At the GGA-PBEsol level, SrHgF3 (space group R3c) shows an average volume per atom of 18.8 Å^3/atom.

At the PET-OMAD-S (machine-learned potential) level, hexagonal Li6PBi (space group P-6m2, hexagonal) (+1.5% (0001) biaxial strain) shows an average volume per atom of 17.9 Å^3/atom.

According to GGA-PBEsol, tetragonal ScGaAl2N4 (space group P-42m, tetragonal) has an electron effective mass of 0.31 mₑ.

At the HSE06 hybrid DFT level, a sheet of HfZrS4 (+3% biaxial strain in its plane) shows a conduction band minimum below the vacuum level of 4.85 eV.

At the GGA-PBEsol level, ScCrO3 (space group P4mm) (at 6 GPa) (remark: doubtful) shows a DOS within ~0.2 eV of EF of 0.129 states/eV per atom and a spin polarization near EF of 43.36 %.

At the GGA-PBEsol level, ilmenite-type ZnTiO3 (space group R-3) (-1.2% biaxial strain in the (11-20) plane) shows a strain-induced change in total energy of 3.048 meV/atom and a mean in-plane stress σ∥ (positive = tensile) of -3.576 GPa.

At the GGA-PBEsol level, tetragonal AlCu (space group P4/mmm, tetragonal) (+1.5% (001) biaxial strain) shows a relative change in the (001) interplanar spacing of -1.763 %.

At the r2SCAN meta-GGA level, CoHfF6 (space group Cmme) shows a maximum site-projected spin moment of 2.790 μ_B.

According to GGA-PBE, tetragonal CdZn3S2Te2 (space group P-4m2, tetragonal) (+0.8% (001) biaxial strain) has an electron effective mass of 0.09 mₑ.

According to GGA-PBE, SiGe7 (space group Amm2) has a length of lattice vector a of 4.056 Å, a lattice parameter b of 8.106 Å, a c lattice constant of 11.43 Å, a mass per unit volume of 4.740 g/cc, an average nearest-neighbor distance of 2.465 Å and a distance from germanium to the closest atom in its first coordination shell of 2.446 Å.

According to MACE-MPA-0 (machine-learned potential), Y2GeHfO7 (space group Cm) has a lowest zone-centre optic mode frequency (negative when imaginary) of 93.94 cm⁻¹.

At the PBE+D3(BJ) level, monoclinic AgInCl4 (space group C2/m, monoclinic) shows a calculated bandgap energy of 1.80 eV.

According to GGA-PBE, orthorhombic LuFe2GeC (space group Cmcm, orthorhombic) has an average volume per atom of 13.4 Å^3/atom.

At the GGA-PBE level, Ba2Hf2O5S (space group I4/mmm) (-2.25% uniaxial strain along [110]) shows a length of lattice vector a of 5.911 Å, a c lattice constant of 9.300 Å, a mass per unit volume of 7.604 g/cc, an average nearest-neighbor distance of 2.309 Å, a distance from oxygen to the closest atom in its first coordination shell of 2.066 Å and a longest O–X distance (X = first-shell neighbor) of 2.136 Å.

At the LAK level, monoclinic ordered PtGe0.125Si0.875 (space group Cm, monoclinic) shows a DOS within ~0.4 eV of EF of 0.242 states/eV per atom.

According to GGA-PBEsol, rhombohedral KAsF6 (space group R-3, rhombohedral) has a static relative permittivity of 6.2.

At the PET-MAD-S 1.6 (machine-learned potential) level, trigonal Zn2AsBr (space group P3m1, trigonal) shows an average volume per atom of 25.7 Å^3/atom.

According to GGA-PBE, cubic Y3ScCu4 (space group Im-3m, cubic) (-3% (001) biaxial strain) has a mass per unit volume of 6.009 g/cc, an average nearest-neighbor distance of 2.941 Å, a distance from yttrium to the closest atom in its first coordination shell of 2.941 Å, a longest Y–X distance (X = first-shell neighbor) of 2.941 Å and a relative change in the (001) interplanar spacing of 2.929 %.

At the MACE-MPA-0 (machine-learned potential) level, tetragonal Cs2HgBiCl6 (space group P4/mmm, tetragonal) shows an elastic constant C44 of 3.84 GPa, a Poisson's ratio from the Hill-averaged bulk and shear moduli of 0.334, a vL (polycrystal) of 2.800 km s⁻¹, an aggregate shear-wave velocity VS of 1.398 km s⁻¹ and a ΘD (elastic) of 141.5 K.

According to WC, Ti3NiSi4 (space group Pm) has a calculated bandgap energy of 0.00 eV.

At the GGA-PBEsol level, HgCr2S4 (space group Fd-3m) (-1% uniaxial strain along [110]) shows an average volume per atom of 18.7 Å^3/atom.

At the GGA-PBEsol level, cubic BaSnO3 (space group Pm-3m, cubic) (+1% (111) biaxial strain) shows a length of lattice vector a of 4.143 Å, a mass per unit volume of 7.103 g/cc, an average nearest-neighbor distance of 2.240 Å, a distance from tin to the closest atom in its first coordination shell of 2.071 Å, a longest Sn–X distance (X = first-shell neighbor) of 2.071 Å and a relative change in the (111) interplanar spacing of -0.601 %. In experiments on unstrained BaSnO3 (cubic, Pm-3m), a = 4.117 Å and the density is 7.24 g/cm³ (298 K).

According to r2SCAN meta-GGA, monoclinic LaLuO3 (space group C2/m, monoclinic) (ε_[100] = +1%, uniaxial) (remark: doubtful) has an orientationally averaged effective hole mass (harmonic average) of 2.140 mₑ.

At the GGA-PBE level, monoclinic MnCoSb2As2 (space group Pm, monoclinic) (at 4 gigapascals) shows a total magnetic moment per atom of 0.14 μ_B/atom.

At the r2SCAN meta-GGA level, triclinic Ta2NbWO8 (space group P-1, triclinic) shows a DOS within ~0.4 eV of EF of 0.398 states/eV per atom.

At the r2SCAN meta-GGA level, Hf3SnO8 (space group P-4m2) (at 2 GPa) shows an average volume per atom of 11.0 Å^3/atom.

According to DFT-LDA, hexagonal AlB7N8 (space group P-6m2, hexagonal) has a calculated bandgap energy of 2.30 eV.

At the GGA-PBE level, tetragonal AgAl3 (space group P4/mmm, tetragonal) shows a mass per unit volume of 4.674 g/cc, an average nearest-neighbor distance of 2.861 Å, a length of lattice vector a of 2.878 Å, a c lattice constant of 8.099 Å and an average of the 12 shortest interatomic distances from the Ag site of 2.863 Å.

According to GGA-PBEsol, rocksalt ScAs (space group Fm-3m, cubic) has an average volume per atom of 19.9 Å^3/atom. As measured, it has a volume of 20.39 Å³/atom (diffraction).

At the r2SCAN meta-GGA level, W4Ag3 (space group Fmm2) (-1.5% uniaxial strain along [001]) shows a longest Ag–X distance (X = first-shell neighbor) of 3.238 Å and a mean ε_trans of 0.352 %.

At the HSEsol level, trigonal HfZrS2Se2 (space group P-3m1, trigonal) (+1% (0001) biaxial strain) shows a calculated bandgap energy of 0.81 eV.

According to GGA-PBE, rhombohedral InScSe3 (space group R-3c, rhombohedral) has a mass per unit volume of 4.983 g/cc, an average nearest-neighbor distance of 2.600 Å, a length of lattice vector a of 6.970 Å, a c lattice constant of 18.85 Å and an average of the 6 shortest interatomic distances from the Sc site of 2.711 Å.